compound  symmetry  case  functional  calculated E_gap [eV]  expt.
Ra2GeO4(001)  I4/mmm, #139  film thickness 13.3 Å  HSE12s  3.1  -
AgNCS  P21/m, #11  -  DFT-LDA  1.7  AgNCS (C2/c): band gap = 3.4 eV (powder, nanostructure, diffuse reflectance)